Computed values

Q: What does DFT (LDA) give for rhombohedral K4CdAsP (space group R3m)?
A: The theoretical band-gap energy is 0.60 eV.

Q: What does SevenNet-0 (machine-learned potential) give for rhombohedral CsGeF3 (space group R3c)?
A: The wavenumber of the lowest-lying optical phonon at the Brillouin zone centre (negative if imaginary) is 43.12 cm-1.

Task: estimate the DFT-HSE06 result for tetragonal Sc3PtNi2 (space group P4/mmm).
Answer: formation enthalpy -0.80 eV atom⁻¹

Q: What does r2SCAN+D3(BJ) give for orthorhombic CO2 (space group Pbcn) (at p = 0.5 GPa) (remark: doubtful)?
A: The harmonic mean of the directional hole effective masses is 2.809 m_0.

Q: What does DFT-PBEsol give for cubic CdNbF6 (space group Fm-3m)?
A: The cell volume per atom is 18.4 Å³ per atom.

Q: What does WC give for tetragonal YCrRh6 (space group P4/mmm)?
A: The theoretical band-gap energy is 0.00 eV.

Q: What does DFT-HSE06 give for tetragonal CdGe4Se5 (space group I4/mmm)?
A: The electron effective mass is 0.16 m_0.

Q: What does MACE-MPA-0 (machine-learned potential) give for orthorhombic Ca3ZnO4 (space group Amm2)?
A: The formation enthalpy is -2.55 eV atom⁻¹.

Task: estimate the DFT-PBEsol result for rhombohedral SbGaO3 (space group R3m).
Answer: theoretical band-gap energy 2.67 eV

Q: What does EAM (force field) give for cubic AuCu7 (space group Fm-3m)?
A: The v_L (polycrystal) is 3.695 km/s, the aggregate shear-wave velocity V_S is 1.582 km/s and the Debye temperature derived from elastic moduli is 229.3 K.

Task: estimate the DFT-PBEsol result for tetragonal Sc2Ru4GaSn (space group P4/mmm).
Answer: cell volume per atom 15.3 Å³ per atom

Q: What does DFT-PBEsol give for Ga3Al2P2Sb3 (space group I-4m2) (remark: doubtful: the gap is so narrow that the bands may be inverted)?
A: The electron effective mass is 0.05 m_0.

Task: estimate the DFT-HSE06 result for tetragonal Zr2CoPtCu2Sn2 (space group P-4m2).
Answer: elastic tensor component C33 189.2 GPa, elastic tensor component C44 71.00 GPa, Poisson's ratio (Hill) 0.366, v_L (polycrystal) 4.630 km/s, aggregate shear-wave velocity V_S 2.129 km/s and Debye temperature derived from elastic moduli 280.9 K

Q: What does DFT-HSE06 give for monoclinic Mn2Pd3Ag4Au2 (space group C2/m) (ferromagnetic configuration)?
A: The average DOS within approximately ±0.4 eV of the Fermi level is 0.273 states/eV per atom, the spin polarization ratio near the Fermi energy is -10.77 % and the maximum atom-resolved spin moment is 4.583 μ_B.

Q: What does MACE-MPA-0 (machine-learned potential) give for monoclinic Bi2Se3O10 (space group C2/c)?
A: The cell volume per atom is 16.1 Å³ per atom.
When it is measured, the volume is 14.59 Å³/atom (173 K, diffraction).

Q: What does DFT-r2SCAN give for rhombohedral HfTa4CN4 (space group R3m)?
A: The theoretical band-gap energy is 0.00 eV.